| Crystal | Space group | Case | Functional | Calculated electronic band gap [eV] | observed |
|---|---|---|---|---|---|
| Zn2GaAl | C2/m | (001) in-plane biaxial strain of -2.4% | HSE06 | 0.00 | - |
| TiSeS4 | P2/m | - | LDA | 0.48 | - |
| Ba2CoSeO6 | Fm-3m | - | PBEsol+SOC | 0.00 | - |
| InGaS3 | R3m | - | HSE06+D3 | 1.24 | InGaS3 (P61): band gap = 2.73 eV (imaging spectroscopic ellipsometry) |
| Ac2HfN2Se2 | I4/mmm | - | HSE06 | 2.04 | - |
| Ag2SbGaTe4 | Fmm2 | - | rMS-RPBEl | 0.00 | - |
| Li8Pb | I4/mmm | - | HSE12s | 0.00 | - |
| calcium pyrotantalate (Ca2Ta2O7) | C2/m | - | r2SCAN | 5.07 | - |
| Na2Mn3Cl8 | R-3m | spins parallel | B1WC | 4.11 | - |
| Fe5Co2Ni | Cmm2 | uniaxial strain ∥ [100]: +1% | r2SCAN | 0.00 | - |
| C2Cl4N3P | Cmcm | uniaxial strain ∥ [001]: -2% | DD-r2SCANH | 6.88 | - |
| CoWSb2 | P6_3/mmc | - | LDA | 0.00 | - |